DFT results

NaTl2CuS2 (P-4m2) by DFT (r2SCAN) -> magnetic moment per atom 0.0 Bohr magnetons per atom
Cd2FeOCl5 (C2/m) by r2SCAN+U -> formation energy per atom -1.3 eV atom⁻¹
Mg2FeWO6 (P1) by r2SCAN+U -> V/N 11 Å³ per atom
Li4Pt2SnSi (P-4m2) by DFT (r2SCAN) -> bulk modulus 97 GPa
NaRu(PO4)2 (C2/m) by DFT (r2SCAN) -> formation energy per atom -1.9 eV atom⁻¹
Cs2NaMnF6 (C2/m) by r2SCAN+U -> formation energy per atom -3.0 eV atom⁻¹
LaCoO3 (P-1) by hybrid DFT (HSE06) -> maximum magnetic moment on an individual atom 3.02 μB, magnetization 0.41 T, ferromagnetic stabilization energy relative to the lowest competing magnetic order 19 meV per magnetic atom; vs measured: LaCoO3 (perovskite, pseudocubic): saturation moment per atom 0.7 μB (10 K, per Co, at 25 kOe in plane; epitaxial film, tensile-strained on SrTiO3/Si(100), SQUID magnetometry)
tetragonal perovskite KCrF3 by DFT-PBE -> formation energy per atom -2.5 eV atom⁻¹
TiSi5O12 (P1), temperature: 1200 by PET-MAD, by heating in classical dynamics -> lowest temperature at which the thermally averaged structure changes symmetry on heating in MD with a foundation-model potential 938 K
NaNbSe2 (P6_3/mmc) by r2SCAN+rVV10 -> mass density 5.65 g/cc, energy relative to competing phases 12 meV/atom, energy of cohesion 4.52 eV atom⁻¹
K3As2F9 (P321) by r2SCAN+rVV10 -> V/N 18 Å³ per atom
BaTeO3 (P2_1/m) by PBE0 -> magnetic moment per atom 0.0 Bohr magnetons per atom
RbAuTe (P6_3/mmc) by r2SCAN+rVV10 -> V/N 33 Å³ per atom; vs measured: volume 32.81 Å³/atom (diffraction)
ordered Ir2Te0.5S2.5 (P2_12_12) by r2SCAN+D4 -> formation energy per atom -0.4 eV atom⁻¹
NbRhBe4 (Cmmm) by DFT (r2SCAN) -> formation energy per atom -0.3 eV atom⁻¹
PbWO4 (Cmc2_1) by r2SCANh -> magnetic moment per atom 0.0 Bohr magnetons per atom